Simulation summary

Formula & Symmetry & Case & observed & Theory & Remark & Result \\
\hline
SnSiO$_4$ & I$\bar{4}$ & (100) face, 5.3 Å film & - & r2SCAN+D3(BJ) & - & calculated band-gap energy 3.02 eV \\
vacancy-ordered double perovskite Cs2MoCl6 & Fm-3m & - & a = 10.212 Å (293 K, diffraction) & DFT (PBE) & - & cell parameter a 10.61 Å \\
PtSeTe & P$\bar{3}$m1 & - & - & r2SCAN+D3(BJ) & - & cell parameter a 3.904 Å; lattice constant c 10.22 Å; crystallographic density D$_x$ 9.886 g cm⁻³; average nearest-neighbor distance 2.613 Å; average distance between Se and its 3 nearest neighbours 2.560 Å \\
Cd$_3$FeO$_4$ & Fmmm & - & - & DFT (PBE) & not the ground state & atomic volume 15.1 Å3/atom \\